Simulation summary

Ca2RuGa3 (R-3m) was studied in r2SCAN+SOC, where its cell volume per atom equals 18.9 Å³ per atom.

Within SG4, CaBiAsO6 (P312) (+1% biaxial strain in the (11-20) plane, other dimensions held) is found to have a mean clamped-ion dielectric constant of 4.268 and an orientationally averaged refractive index in the long-wavelength limit of 2.066.

Within SevenNet-l3i5 (machine-learned potential), Zr$_{6}$MnIn$_{2}$ (P$\bar{6}$2m, No. 189) (remark: without LO-TO splitting) is found to have a maximum zone-center phonon frequency (no LO-TO splitting) of 161 1/cm.

BaIr$_{2}$Cu (R3m, No. 160) (ε$_{biax}$ = -3.6% in the (0001) plane) was studied in DFT-PBEsol, where its cell volume per atom equals 21.0 Å³ per atom.

HfZrCS (P-6m2) was studied in DFT-PBEsol, where its density of states within about 0.2 eV of the Fermi energy equals 0.190 states/eV per atom, its isotropic shear modulus μ (Hill approximation) equals 130.4 GPa, its aggregate Young's modulus Y (VRH) equals 316.9 GPa, its elastic stiffness constant C$_{11}$ equals 331.5 GPa, its elastic stiffness constant C$_{12}$ equals 96.20 GPa and its elastic stiffness constant C$_{13}$ equals 117.8 GPa.

Within DFT (r2SCAN), BiInTe$_{2}$ (R$\bar{3}$m, No. 166) is found to have a density of 7.130 g/cm^3, an average distance from each atom to its closest neighbor of 3.209 Å, a cell length a of 4.550 Å, a length of lattice vector c of 22.56 Å and an average Bi-site bond length (6 nearest neighbors) of 3.188 Å.

K$_{3}$LuNb$_{2}$O$_{8}$ (P$\bar{3}$m1, No. 164) was studied in DFT (r2SCAN), where its calculated energy band gap equals 4.93 eV.

Experiment gives YInO3 (P63cm) a volume of 13.86 Å³/atom (diffraction). Within DFT (r2SCAN), YInO3 (Pna21) is found to have a cell volume per atom of 13.0 Å³ per atom.

When CaCl2 (CaCl2 type, Pnnm) is measured, the formation enthalpy is -796 kJ/mol, or -2.75 eV/atom. CaCl2 (Fm-3m) was studied in DFT (r2SCAN), where its ΔE$_{f}$ equals -2.68 eV atom⁻¹.

Sn$_{3}$PtS$_{6}$Se$_{2}$ (P3m1, No. 156) (uniaxial [11$\bar{2}$0] strain of +2.4%, laterally clamped) was studied in r2SCAN+rVV10, where its calculated energy band gap equals 0.35 eV.

Ge$_{5}$Se$_{6}$ (C2/m, No. 12) was studied in DFT-PBEsol, where its density of states within about 0.4 eV of the Fermi energy equals 0.418 states/eV per atom, its isotropic shear modulus μ (Hill approximation) equals 26.10 GPa, its aggregate Young's modulus Y (VRH) equals 67.11 GPa, its maximum zone-centre phonon frequency ω$_{max}$ of the modelled cell equals 207.8 1/cm, its Voigt-Reuss-Hill Poisson ratio ν$_{VRH}$ equals 0.286 and its speed of sound (longitudinal, polycrystalline) equals 3.883 km s⁻¹.

CuZnBi (Cmcm, No. 63) was studied in r2SCAN+rVV10, where its cell length a equals 3.213 Å, its length of lattice vector c equals 3.892 Å, its density equals 9.337 g/cm^3 and its average distance from each atom to its closest neighbor equals 2.637 Å.

WV$_{2}$TaC$_{4}$ (Pmm2, No. 25) was studied in hybrid DFT (HSE06), where its density of states within about 0.2 eV of the Fermi energy equals 0.344 states/eV per atom.

Within DFT (LDA), CdBe4S2Se3 (Imm2) is found to have a calculated energy band gap of 1.96 eV.

K$_{2}$MgZnSTe$_{2}$ (Cm, No. 8) was studied in PET-OMAD-S (machine-learned potential), where its ΔE$_{f}$ equals -0.96 eV atom⁻¹.

Within DFT (r2SCAN), CaYAgGa (F-43m) is found to have a λ$_{ep}$ of 0.549 and an electronic mean free path at T = 300 K of 4.918 nm.